Computed values

NiTiO3 (R3c)
functional: vdW-DF-C09
highest spin moment of any atom: 1.331 Bohr magnetons
observed: NiTiO3 (ilmenite, R-3): ordered moment = 2.25 μB (for Ni)

Cs4BiVCl12 (P-3m1)
functional: LDA
highest spin moment of any atom: 0.369 Bohr magnetons

Ti6Ni7Al16 (Fm-3m)
functional: PBE
highest spin moment of any atom: 0.000 Bohr magnetons

CuFeC2O6 (R-3), -2.25% biaxial strain in the (0001) plane
functional: r²SCAN
highest spin moment of any atom: 1.409 Bohr magnetons

AlGd₃O₆ (Cmc2₁, No. 36)
functional: PBE+U
highest spin moment of any atom: 6.840 Bohr magnetons

MnGeO3 (R3c), -3.6% biaxial strain in the (0001) plane
functional: LDA
highest spin moment of any atom: 4.640 Bohr magnetons
observed: unstrained MnGeO3 (orthorhombic, Pbca): ordered moment = 4.37 μB (for Mn, 1.1 K, Mn I site)

Cu₃O₈V₃ (R3̄m, No. 166)
functional: PBE+U
highest spin moment of any atom: 1.310 Bohr magnetons

AsFeKO₄ (P2₁2₁2₁, No. 19)
functional: PBE+U
highest spin moment of any atom: 3.730 Bohr magnetons

vanadium(IV) oxide (VO₂) (Imma, No. 74)
functional: MS2
highest spin moment of any atom: 1.105 Bohr magnetons

FeHfF7 (P21/m)
functional: PBE+U
highest spin moment of any atom: 4.420 Bohr magnetons

Br₅Cs₃Mn (I4/mcm, No. 140)
functional: TPSS
highest spin moment of any atom: 4.290 Bohr magnetons

rhodochrosite (manganese(II) carbonate), +2% equibiaxial strain in (101̄0)
functional: PBE
highest spin moment of any atom: 4.830 Bohr magnetons
observed: unstrained MnCO3 (calcite, R-3c): ordered moment = 5 μB (for Mn)

Mn₂NbO₇V (Ima2, No. 46)
functional: PBE+U
highest spin moment of any atom: 4.640 Bohr magnetons

Mn3Co6Zn2Sb (P-3m1)
functional: PBE
highest spin moment of any atom: 2.742 Bohr magnetons

FLi₂MnO₂ (Cc, No. 9), -1% equibiaxial strain in (001)
functional: PBEsol
highest spin moment of any atom: 3.599 Bohr magnetons
ΔE vs. the undeformed cell: 1.539 meV/atom
average in-plane stress (σ_xx + σ_yy)/2 (tensile > 0): -2.262 GPa

GdYN2 (P-6m2), at 5 GPa
functional: PBEsol
highest spin moment of any atom: 6.768 Bohr magnetons

O₄TaV (P4̄m2, No. 115), at a pressure of 2.5 GPa
functional: PBEsol
highest spin moment of any atom: 1.831 Bohr magnetons

CuFeNbO₄ (P4₃22, No. 95)
functional: PBE+U
highest spin moment of any atom: 3.720 Bohr magnetons

Gd2Pt2Ge (Fdd2)
functional: PBE+U
highest spin moment of any atom: 6.990 Bohr magnetons

CoF₄Li (P2₁/c, No. 14), uniaxial strain ε = -3% along [100]
functional: r²SCAN
remark: not the ground state
highest spin moment of any atom: 3.050 Bohr magnetons
ΔE vs. the undeformed cell: 1.894 meV/atom
applied uniaxial stress (σ > 0 for tension): -1.988 GPa
observed: CoF4Li (P21/c): ordered moment = 3.62 μB (for Co, at 2 K, by neutron diffraction, on a powder)

sodium chromium oxide (NaCrO₂) (C2/m, No. 12), under +3.38% shear between [010] and [001]
functional: PBE
highest spin moment of any atom: 2.733 Bohr magnetons
ΔE vs. the undeformed cell: 2.090 meV/atom
tangential stress: 1.896 GPa

AlRhV (P6̄2m, No. 189)
functional: PBE
highest spin moment of any atom: 0.000 Bohr magnetons

CrLiNa₂O₃ (P4₂/mnm, No. 136)
functional: PBE+U
highest spin moment of any atom: 2.880 Bohr magnetons

FeHO₂ (P1̄, No. 2)
functional: LDA (VWN)
highest spin moment of any atom: 3.510 Bohr magnetons
observed: FeHO2 (Pnma): ordered moment = 4.45 μB (for Fe, at 15 K, by neutron diffraction, on a powder)